Calculated properties

According to LAK, intermetallic WCoNi2Al4 (P4/mmm) (remark: doubtful: it includes the strain energy of another functional's geometry) has a heat of formation of -0.31 eV/atom.

At the QSGW level, cotunnite HfO2 (Pnma) (uniaxially strained by +2% along [010]) shows a computed energy band gap of 5.96 eV. In the lab, unstrained HfO2 (monoclinic, P21/c) shows a band gap of 5.7 eV.

According to SevenNet-0 (machine-learned potential), PdNiInSb (palladium nickel indium antimonide) (P4mm) (remark: without LO-TO splitting) has a highest optical phonon frequency at Γ of 201 cm^-1.

At the rVV10 level, C18H4F4N4S4 (P-1) (pressure: 3 GPa) shows an electron band mass of 1.44 m0.

According to mTASK, C9H4BrN3S2 (P2_1/c) has a computed lowest direct bandgap of 2.335 eV.

According to r2SCAN+D3(BJ), ScAsO3 (R3m) has an electron band mass of 1.11 m0.

At the vdW-DF-cx level, intermetallic Sr2Au6In (Fm-3m) (remark: doubtful) shows an electronic DOS in a window of about ±0.2 eV centered on the Fermi energy of 0.244 states/eV per atom.

At the PBEsol level, intermetallic Cr3Sn (Pm-3n) shows a lowest optical phonon frequency at Γ (imaginary shown as negative) of 93.65 cm^-1.

According to r2SCAN, intermetallic ScMn2Al5 (I4/mmm) ((001) plane strained biaxially by -0.8%) has an out-of-plane strain normal to (001) of 0.335 %.

At the r2SCAN level, Cd6S4SeTe (Cm) shows a heat of formation of -0.75 eV/atom.

At the PBEsol+D3(BJ) level, HgCa2O2I2 (C2/m) shows a computed lowest direct bandgap of 2.841 eV.

According to r2SCAN+D3(BJ)-ATM, monoclinic benzene (C6H6) (ε_biax = +3% in the (001) plane, all other strains zero) has an energy difference ΔE with respect to the unstrained lattice of 0.803 meV/atom and a mean in-plane stress σ∥ (positive = tensile) of 0.397 GPa.

According to PBEsol, Mn3Ge (manganese germanide) (Pm-3m) (uniaxially strained by +3% along [001]) has a mass per unit volume of 8.456 g cm⁻³, a nearest-neighbor distance averaged over all atoms of 2.510 Å, a shortest Mn–neighbor distance in the first coordination shell of 2.510 Å, a distance from Mn to its farthest first-shell neighbor of 2.564 Å and an average transverse strain of -1.215 %.

According to PBEsol, Ru6Al5Si (ruthenium aluminum silicide) (Cmmm) has a heat of formation of -0.66 eV/atom.

At the LAK level, intermetallic Au3InBi (P3m1) shows an electronic DOS in a window of about ±0.2 eV centered on the Fermi energy of 0.317 states/eV per atom.

At the AM05 level, intermetallic CoCu3Al6 (P3m1) shows a heat of formation of -0.29 eV/atom.

According to HSE06+D3(BJ), C8H5NiS5 (P21) (at 6 GPa) has a computed energy band gap of 0.95 eV.

At the r2SCAN level, ZrIr3Ge4 (zirconium iridium germanide) (Pm) shows a computed energy band gap of 0.00 eV.

At the HSE06+D3(BJ) level, HfSe2 (R-3m) shows a computed energy band gap of 1.03 eV. Experimentally, HfSe2 (P-3m1) has a band gap of 1.13 eV.

According to PBEsol, Na2H4AlO4Cl (P4/nmm) has a lowest optical phonon frequency at Γ (imaginary shown as negative) of 86.59 cm^-1, an average high-frequency dielectric constant of 2.421, a static refractive index n(0) averaged over directions of 1.556 and a double refraction (ne − no) of -0.015.

At the r2SCAN level, LuMn6Se8 (lutetium manganese selenide) (Fm-3m) (uniaxially strained by +1% along [111]) (remark: not the ground state) shows a volume of 30.9 Å³ per atom.

According to HSE06+D3(BJ), C4H10O (P1) (pressure: 1.5 GPa) (remark: doubtful: the cell isn't fully relaxed) has a volume of 6.9 Å³ per atom. Experiment gives C4H10O (P1) at ambient pressure a volume of 7.99 Å³/atom (110 K, diffraction).

At the rSCAN level, HfW4Se10 (hafnium tungsten selenide) (P-3m1) (remark: doubtful: it includes the strain energy of another functional's geometry) shows a heat of formation of -0.52 eV/atom.

At the PET-OMat-S (machine-learned potential) level, CaRuFeP2 (calcium ruthenium iron phosphide) (I-4m2) shows a Hill shear modulus of 73.26 GPa, a VRH Young's modulus of 171.8 GPa, a C11 of 252.1 GPa, a C12 of 84.65 GPa, a C13 of 41.19 GPa and a C33 of 82.51 GPa.